First-principles data

3R-gallium selenide, vanadium-for-Ga substitution (site 2 of 2), doped with 7.14% vanadium / SCAN+rVV10 / computed largest gap near EF 0.911 eV / computed highest occupied to lowest unoccupied eigenvalue gap 0.911 eV; vs measured: undoped GaSe (R3m): band gap 2.0 eV
FeCo₅Pt₆ (space group P4/mmm, #123), Mn-for-Co substitution (Mn_Co) (site 2 of 3), doped with 20% manganese / DFT-PBEsol / cell length a 2.680 Å / unit-cell parameter c 22.11 Å / average of the 12 shortest interatomic distances from the doping site 2.691 Å / change in average atomic volume 1.640 %